Simulation summary

r2SCAN+rVV10 run on CsKPb₂O₃ in C2, no. 5 finished: enthalpy of formation = -1.43 eV per atom
vdW-DF-cx run on ordered MoSi₀.₅Ge₀.₅ in Pmmm, no. 47 (remark: doubtful: it includes the strain energy of another functional's geometry) finished: enthalpy of formation = 0.06 eV per atom
DFT-r2SCAN run on Zr₃Pd₄BiAs₃ in I222, no. 23 finished: enthalpy of formation = -0.75 eV per atom
DFT-PBEsol run on Ti₃Mo₃AgAl in R3, no. 146 finished: enthalpy of formation = -0.08 eV per atom
r2SCAN+D3(BJ) run on LiAlO2 in R-3m (remark: doubtful: it includes the strain energy of another functional's geometry) finished: enthalpy of formation = -2.82 eV per atom; vs measured: LiAlO2 (P41212): formation enthalpy = -1190 kJ/mol (298 K, Kubaschewski's thermochemical tables)
BEEF-vdW run on Y₂CuZnBi₂O₂ in P-4m2, no. 115 finished: enthalpy of formation = -1.60 eV per atom
DFT-PBEsol run on NbRu3Co2 in P-6m2 finished: enthalpy of formation = 0.17 eV per atom
DFT-r2SCAN run on Sn3ZnO4 in Pm finished: enthalpy of formation = -1.29 eV per atom
DFT-HSE06 run on InGa₂BN₄ in R3m, no. 160 finished: enthalpy of formation = -0.16 eV per atom
DFT-HSE06 run on MgTaCu₂ in P4/mmm, no. 123 (remark: doubtful: it includes the strain energy of another functional's geometry) finished: enthalpy of formation = 0.07 eV per atom
PET-OMat-S (machine-learned potential) run on Y₄ScAl₅ in P4/mmm, no. 123 finished: enthalpy of formation = -0.43 eV per atom
r2SCAN+D3(BJ)+SOC run on Mg₇Ga in Fm-3m, no. 225 finished: enthalpy of formation = -0.01 eV per atom